{"compound": "NaInS₂", "space_group": "I4̄2d", "method": "PBEsol", "remark": "without LO-TO splitting", "highest-frequency Γ mode without LO–TO splitting [cm^-1]": 327, "measured": "NaInS2 (rhombohedral layered, R-3m): highest zone-centre phonon = 293 cm⁻¹ (film, 300 K, Raman)"}
{"compound": "Ge₆SSe₃Te₂", "space_group": "Pmm2", "method": "MS2", "remark": "doubtful: it includes the strain energy of another functional's geometry", "E_f [eV per atom]": -0.12}